Calculated properties

PET-OMat-S (machine-learned potential) run on HfCoNiSi2 in I-4m2, +3.6% biaxial strain in the (110) plane, other dimensions held finished: strain energy = 42.05 meV atom⁻¹, avg. in-plane stress (+ = tension) = 12.62 GPa
revPBE run on TiTaGe2Si2 in C2 finished: mean density of states in a window of roughly ±0.2 eV centred on EF = 0.283 states/eV per atom
r2SCAN+rVV10 run on ZrTi2S6, 2D sheet finished: E_vac − E_VBM = 6.2 eV
DFT (r2SCAN) run on hexagonal cupric selenide, +1.5% biaxial strain in the (0001) plane finished: mean density of states in a window of roughly ±0.4 eV centred on EF = 0.359 states/eV per atom, strain energy = 5.003 meV atom⁻¹, avg. in-plane stress (+ = tension) = 2.768 GPa
DFT-PBEsol run on LuMn4Al8 in I4/mmm finished: mean atomic volume = 14 Å^3/atom
PET-OMAD-S (machine-learned potential) run on cadmium tin diphosphide in R3m finished: bulk modulus B0 = 59 GPa
revPBE run on rock-salt LaAs in Fm-3m finished: mean atomic volume = 30 Å^3/atom; vs lab value: volume 29.09 Å³/atom (diffraction)
DFT-PBE run on Ru3Co2Al5 in P2/m, +1.5% uniaxial strain along [100], other dimensions held finished: ⟨dNN⟩ = 2.538 Å, minimum first-shell coordination distance d_min of Al = 2.511 Å, maximum first-shell bond length around aluminum = 3.056 Å
DFT-PBE run on CaBa3O8 in R-3 finished: mean atomic volume = 18 Å^3/atom
r2SCAN+D3(BJ) run on W2Mo2Se3Te5 in Pm, -0.75% biaxial strain in the (001) plane finished: mean density of states in a window of roughly ±0.4 eV centred on EF = 0.241 states/eV per atom, strain energy = 1.422 meV atom⁻¹, avg. in-plane stress (+ = tension) = -1.320 GPa
DFT-PBE run on TiSn2Se6, 2D sheet, +3% uniaxial strain along a shortest lattice vector finished: resulting in-plane strain in the transverse direction = -1.357 %
DFT (LDA) run on Cu3Ag3Sn2 in Pmm2, +1% biaxial strain in the (001) plane finished: mean density of states in a window of roughly ±0.2 eV centred on EF = 0.261 states/eV per atom
optB86b-vdW run on CrBr3, sheet, +0.5% biaxial strain in its plane finished: net magnetization = 0.8 μ_B/atom
revPBE run on aluminium antimonate in I-4, at 1.5 GPa finished: calculated VBM–CBM gap = 3.2 eV
HSE06@PBE run on Bi4SeTe5, 2D sheet, +2.4% uniaxial strain in its plane, at right angles to a shortest lattice vector finished: EA = 4.5 eV
SCAN run on K4BiAsO5 in Amm2 finished: calculated VBM–CBM gap = 0.0 eV
SevenNet-l3i5 (machine-learned potential) run on Hf2TiC3 in P-3m1 finished: modulus of rigidity (Hill average) = 174.1 GPa, Hill-averaged Young's modulus = 422.5 GPa, elastic stiffness coefficient c11 = 477.1 GPa, elastic stiffness coefficient c12 = 128.4 GPa, elastic stiffness coefficient c13 = 141.8 GPa, elastic stiffness coefficient c33 = 436.8 GPa
DFT (r2SCAN) run on Ba4Mg2In2Si3Ge in Fmm2, +1% uniaxial strain along [001] finished: mean density of states in a window of roughly ±0.4 eV centred on EF = 0.421 states/eV per atom, strain energy = 0.817 meV atom⁻¹, axial stress under uniaxial loading (tensile positive) = 0.845 GPa
DFT (r2SCAN) run on lead zirconate titanate 50/50 in P4/mmm, started as P4/mmm (remark: doubtful) finished: CBM effective mass = 0.79 m0
DFT (r2SCAN) run on Cd3SeTe2 in Imm2, -0.75% biaxial strain in the (010) plane finished: lattice parameter a = 4.510 Å, b = 13.72 Å, lattice constant c = 6.352 Å, D_calc = 5.671 g/cm^3, ⟨dNN⟩ = 2.716 Å, minimum first-shell coordination distance d_min of Se = 2.659 Å
DFT-PBE run on hafnium(IV) silicate in Cmmm, +1.5% uniaxial strain along [001] (remark: without LO-TO splitting) finished: highest optical phonon frequency at Γ = 829 cm⁻¹; vs lab value: unstrained HfSiO4 (I41/amd): highest zone-centre phonon 1022 cm⁻¹ (powder, Raman spectroscopy)
DFT-PBEsol run on HfWSiC in Pmmm finished: mean density of states in a window of roughly ±0.2 eV centred on EF = 0.558 states/eV per atom
DFT-PBE run on HfMo2SnO8 in P-4m2 (remark: doubtful) finished: maximum site-projected spin moment = 1.700 μ_B
PET-MAD-S 1.6+D3(BJ) (machine-learned potential) run on Ga3AlAsSb3 in R3m, +3% biaxial strain in the (0001) plane finished: mean atomic volume = 28 Å^3/atom
HSE06@PBE run on cubic KPbCl3 finished: calculated smallest direct gap = 2.524 eV
r2SCAN+rVV10 run on Mg2GeSiN4 in P2_1 finished: calculated smallest direct gap = 4.167 eV
PET-OMat-S (machine-learned potential) run on Zn4S2SeTe in P3m1, P3m1 order with 30% unlike pairs finished: formation energy from the elements = -0.7 eV/atom
DFT (r2SCAN) run on CuCa2GaSe4 in I-42m finished: mean atomic volume = 28 Å^3/atom
DFT-PBEsol run on SiGe3O8 in Immm, +1.5% biaxial strain in the (001) plane finished: lattice parameter a = 5.759 Å, b = 6.260 Å, lattice constant c = 6.160 Å, D_calc = 5.593 g/cm^3, ⟨dNN⟩ = 1.852 Å, minimum first-shell coordination distance d_min of O = 1.797 Å
hybrid DFT (HSE06) run on YScInN3 in P3m1, -3% biaxial strain in the (0001) plane finished: calculated VBM–CBM gap = 2.0 eV
DFT (r2SCAN) run on Zn7Mg in P-6m2 finished: mean atomic volume = 15 Å^3/atom
PET-OMAD-S+D3(BJ) (machine-learned potential) run on tetragonal lanthanum oxide fluoride finished: modulus of rigidity (Hill average) = 68.44 GPa, Hill-averaged Young's modulus = 170.8 GPa, relative energy E_rel (reference: R-3m structure) = 30.64 meV atom⁻¹, Poisson's ratio (Voigt–Reuss–Hill average) = 0.248, polycrystalline longitudinal elastic wave velocity vl = 5.891 km/s, transverse sound velocity vt of the polycrystalline aggregate = 3.410 km/s